First-principles data

According to HLE17, ZnTe [P6422] (-1.2% biaxial strain in the (11-20) plane) has a mh* (harmonic average over directions) of 0.190 mₑ. As measured, unstrained ZnTe (F-43m) has a hole mass of 0.65 m_e (298 K).

According to HSE06, NaInO2 [R-3m] (-0.8% uniaxial strain along [1-100]) has a computed band gap of 3.59 eV. In the lab, unstrained NaInO2 (rhombohedral delafossite, R-3m) shows a band gap of 3.9 eV (powder, diffuse reflectance spectroscopy).

According to LDA, alpha-As (+2.4% biaxial strain in the (0001) plane) has an E_strain of 12.34 meV/atom and an average in-plane stress (tensile positive) of 3.999 GPa.

According to PBEsol+SOC, NRu₂ [I4₁/amd, No. 141] has an E_f of 0.42 eV/atom.

According to r2SCAN, ordered Pb₂ZnSe₁.₅Te₁.₅ [C2/m, No. 12] (at 3 GPa) has a cell parameter a of 18.41 Å, a b lattice parameter of 4.195 Å, a length of lattice vector c of 8.638 Å, a density of 8.043 g/cm^3, an average nearest-neighbor distance of 2.875 Å and a shortest Pb–neighbor distance in the first coordination shell of 2.967 Å.

According to B3PW91, ordered LaTa₀.₅Nb₀.₅O₄ [P1̄, No. 2] (on the lattice of Lu2TaNbO8) has a computed direct band gap of 5.599 eV.

At the PBEsol level, Al₂As₃In₄N₃ [P3m1, No. 156] shows an E_f of -0.02 eV/atom.

According to r2SCAN, ordered Sn₀.₃₁₂₅Ge₀.₂₅Si₀.₄₃₇₅ [Pm, No. 6] has a cell parameter a of 7.148 Å, a b lattice parameter of 4.097 Å, a length of lattice vector c of 13.66 Å, a density of 4.485 g/cm^3, an average nearest-neighbor distance of 2.470 Å and a lattice angle β of the conventional cell of 90.12 degrees.